{"compound": "Ba5As3", "space_group": "P6_3/mcm, hexagonal", "method": "r2SCAN+rVV10", "pressure derivative of the band gap [meV/GPa]": 34.6, "calculated hydrostatic deformation potential of the gap (dE_g/dlnV) [eV]": -1.02, "calculated derivative of the smallest direct gap with respect to ln V [eV]": -1.04, "volume scaling exponent of the magnetic moment": 0.03, "bulk modulus B [GPa]": 29.5}
{"compound": "Ni3Sn", "space_group": "Fm-3m", "method": "r²SCAN", "volume-normalized absorption cross section of a small nanosphere in water (400–700 nm) [μm²/μm³]": 27, "volume-normalized absorption cross section of a small nanosphere in water (700–1350 nm) [μm²/μm³]": 7.3}
{"compound": "Rb2Ag2ZrSe3S", "space_group": "P1", "method": "r2SCAN+rVV10 shifted to the HSE06 gap", "n at 589 nm along the indicatrix axis 14° from the crystallographic c axis": 2.40, "RI at 589 nm (vibration direction 21° from a)": 2.44, "refractive index for 589 nm light polarised at an angle of 30° to the b-axis": 2.46}
{"compound": "Sn2IrLa8", "space_group": "C2/m, monoclinic", "method": "r²SCAN", "La 5d projected DOS at the Fermi level (states/eV per La atom)": 1.06, "La 4f projected DOS at the Fermi level (states/eV per La atom)": 0.11, "Ir 5d projected DOS at the Fermi level (states/eV per Ir atom)": 0.38, "Sn 5s projected DOS at the Fermi level (states/eV per Sn atom)": 0.021, "Sn 5p projected DOS at the Fermi level (states/eV per Sn atom)": 0.18}
{"compound": "ordered Sr0.5Ca0.5Zn", "space_group": "R3m, rhombohedral", "method": "r²SCAN", "stiffness matrix element C11 [GPa]": 51.3, "stiffness matrix element C12 [GPa]": 19.2, "stiffness matrix element C13 [GPa]": 13.2, "stiffness matrix element C33 [GPa]": 23.5, "stiffness matrix element C44 [GPa]": 8.1, "stiffness matrix element C14 [GPa]": 4.2}
{"compound": "Cs3Nd2ScTe6", "space_group": "C2/m", "method": "r2SCAN+rVV10", "ΔEf [eV atom⁻¹]": -1.61}
{"compound": "Cu3Ag", "space_group": "Pmmn", "method": "r²SCAN", "shear modulus [GPa]": 37.5, "Young's modulus of elasticity [GPa]": 103, "Poisson ratio (ν)": 0.38, "density ρ [g/cm^3]": 9.56, "bulk modulus B [GPa]": 140, "Ranganathan–Ostoja-Starzewski anisotropy index": 6.7}
{"compound": "Ir5Y11O28", "space_group": "P1, triclinic", "system": "193Ir nuclear gamma resonance (NGR) spectrum", "method": "r²SCAN", "mean isomer shift δ with respect to metallic iridium [mm/s]": -0.40}
{"compound": "AmRbFr2F6", "space_group": "R-3m, rhombohedral", "method": "HSE", "calculated lowest direct bandgap [eV]": 3.75}
{"compound": "Zn2PtLa8", "space_group": "C2/m, monoclinic", "method": "r²SCAN", "stiffness matrix element C11 [GPa]": 55.0, "stiffness matrix element C12 [GPa]": 32.7, "stiffness matrix element C13 [GPa]": 29.0, "stiffness matrix element C22 [GPa]": 54.5, "stiffness matrix element C23 [GPa]": 29.6, "stiffness matrix element C33 [GPa]": 54.9}
{"compound": "La6PS5", "space_group": "C2/m, monoclinic", "method": "r2SCAN+rVV10", "La–P nearest-neighbor distance [Å]": 2.92, "La–S nearest-neighbor distance [Å]": 2.95}
{"compound": "TaBa3KO6", "space_group": "R-3c, rhombohedral", "method": "r²SCAN", "average net Bader charge per K atom [e]": 0.79, "average net Bader charge per Ba atom [e]": 1.55, "average net Bader charge per Ta atom [e]": 2.91, "average net Bader charge per O atom [e]": -1.39}
{"compound": "Pt2MnNb", "space_group": "P4/mmm, tetragonal", "method": "r²SCAN", "⟨ε2^inter⟩ (800–2500 nm)": 25}
{"compound": "TlNpO6Te", "space_group": "P1, triclinic", "method": "r²SCAN", "ΔEf [eV atom⁻¹]": -1.77}
{"compound": "In10SnS14", "space_group": "Pm", "method": "r²SCAN", "effective mass of electrons [m_0]": 0.55}
{"compound": "NpO2(SO4)", "space_group": "P21/c", "method": "HSE", "calculated electronic band gap [eV]": 3.40}
{"compound": "MnTaV2O8", "space_group": "Cmmm", "method": "r2SCAN+U", "magnetic moment per atom [μ_B/atom]": 0.50}
{"compound": "Al3CuMg2", "space_group": "P6_3/mmc, hexagonal", "method": "r²SCAN", "ρλ figure of merit along the worst transport axis [×10⁻¹⁶ Ω m²]": 19.9}
{"compound": "strontium iron tungstate", "space_group": "P2_1/c, monoclinic", "measured": "ordered moment = 3.86 μB (for Fe, 10 K, neutron powder diffraction)", "method": "HSE", "maximum absolute site-projected moment within Fe spheres [Bohr magnetons]": 3.46}
{"compound": "OsSe2", "space_group": "C2/m", "method": "r2SCAN+rVV10 shifted to the HSE06 gap", "n (λ = 589 nm, E nearly ⊥ bc)": 3.28, "nb(589 nm)": 4.56, "n at 589 nm along the indicatrix axis 5° from the crystallographic c axis": 4.83}
{"compound": "GaMnSr2S5", "space_group": "P1, triclinic", "method": "r²SCAN", "average net Bader charge per Sr atom [e]": 1.55, "average net Bader charge per Mn atom [e]": 1.34, "average net Bader charge per Ga atom [e]": 1.29, "average net Bader charge per S atom [e]": -1.15}
{"compound": "Ba2Cu2CoO2S2", "space_group": "I4/mmm", "method": "r²SCAN", "magnitude of the Cu quadrupole coupling constant [MHz]": 4.49, "highest Cu NQR frequency [MHz]": 2.25, "cobalt electric field gradient (Vzz) [×10²¹ V/m²]": -0.75, "η of the EFG at Co": 0.30, "magnitude of the Co quadrupole coupling constant [MHz]": 7.62, "highest Co NQR frequency [MHz]": 1.62}
{"compound": "AlMg3Ca2", "space_group": "R-3m, rhombohedral", "method": "r²SCAN", "shear modulus [GPa]": 26.1, "Young's modulus of elasticity [GPa]": 63.3, "Poisson ratio (ν)": 0.21, "density ρ [g/cm^3]": 1.90, "bulk modulus B [GPa]": 36.7, "Ranganathan–Ostoja-Starzewski anisotropy index": 0.32}
{"compound": "YGaO3", "space_group": "R-3c", "method": "r²SCAN", "calculated lowest direct bandgap [eV]": 4.94}